Calculated properties

1. CsRbV2N4 in F-43m: PET-OMAD-S (machine-learned potential) mean atomic volume 18 Å³ per atom
2. In4SbAs3Sn4S4 in R3m: r2SCAN mean atomic volume 28 Å³ per atom
3. Fe₅Ni₇ in C2/m, no. 12: EAM (force field) mean atomic volume 11 Å³ per atom
4. BaCsFTe in P4/nmm, no. 129: SCAN0 mean atomic volume 34 Å³ per atom
5. Al₄CoCu₆Ni in C2/m, no. 12: PET-OMat-S (machine-learned potential) mean atomic volume 13 Å³ per atom
6. CaH₆RuSr in F4̄3m, no. 216: LDA mean atomic volume 11 Å³ per atom
7. PdPt7Sn in Imm2: optPBE-vdW mean atomic volume 16 Å³ per atom
8. Al₃CoRu₂ in P3̄m1, no. 164: r2SCAN mean atomic volume 13 Å³ per atom
9. BaPd2Ge in P63/mmc: PET-OMat-S (machine-learned potential) mean atomic volume 24 Å³ per atom
10. Ca₄Cu₂OS₅ in C2/m, no. 12: PBEsol mean atomic volume 19 Å³ per atom
11. Cs3IrF6 in C2/m: SevenNet-l3i5 (machine-learned potential) mean atomic volume 22 Å³ per atom
12. Ca₃Cd₄ in Immm, no. 71: HSE06 mean atomic volume 29 Å³ per atom
13. BaSr2FeO5 in Immm: SevenNet-l3i5 (machine-learned potential) mean atomic volume 15 Å³ per atom
14. ordered In₀.₆Al₀.₄P in C2/m, no. 12: r2SCAN mean atomic volume 19 Å³ per atom
15. InAu5Sb2 in P21/m: PET-OMAD-S (machine-learned potential) mean atomic volume 21 Å³ per atom
16. Al₂Hf₆N in Fm3̄m, no. 225: PET-OMat-S (machine-learned potential) mean atomic volume 19 Å³ per atom
17. La2Ru2Ir2AsP3 in C2: r2SCAN mean atomic volume 18 Å³ per atom
18. AsCdNa in Pnma, no. 62: r2SCAN mean atomic volume 23 Å³ per atom; vs measured: volume = 22.71 Å³/atom (diffraction)
19. ordered Al₂Se₂Te₀.₅S₀.₅ in Pmm2, no. 25: r2SCAN mean atomic volume 28 Å³ per atom
20. As₂NaO₇Sc in C2, no. 5: HSE06 mean atomic volume 13 Å³ per atom
21. BiRbSn in Cmc2₁, no. 36: r2SCAN mean atomic volume 41 Å³ per atom
22. HRb₂SbSn in P2₁/m, no. 11: PET-OMat-S (machine-learned potential) mean atomic volume 36 Å³ per atom
23. Ag₃AuTi₃ in Cmcm, no. 63: PBEsol mean atomic volume 16 Å³ per atom
24. ordered Sc₂Zn₃Si₀.₅Ge₀.₅ in Fmm2, no. 42: PET-MAD-S 1.6 (machine-learned potential) mean atomic volume 17 Å³ per atom
25. GaNaTe₂ in C2/m, no. 12: PET-MAD-S 1.6 (machine-learned potential) mean atomic volume 28 Å³ per atom
26. BeHg₆MgS₈ in F4̄3m, no. 216: PET-OMAD-S (machine-learned potential) mean atomic volume 23 Å³ per atom
27. ordered WTe₀.₇₅Se₂.₂₅ in P1, no. 1: rVV10 mean atomic volume 23 Å³ per atom
28. Ba3PbTi2Nb2O12 in I4mm: r2SCAN mean atomic volume 13 Å³ per atom
29. Br₂I₄NbRb₂ in C2/m, no. 12: PET-OMAD-S (machine-learned potential) mean atomic volume 37 Å³ per atom
30. RuAgCu2 in P3m1: PET-OMat-S (machine-learned potential) mean atomic volume 14 Å³ per atom
31. CoCu₂Ni in R3̄m, no. 166: EAM (force field) mean atomic volume 11 Å³ per atom
32. ordered In₀.₆Al₀.₄P₀.₆As₀.₄ in Imm2, no. 44: HSE06 mean atomic volume 24 Å³ per atom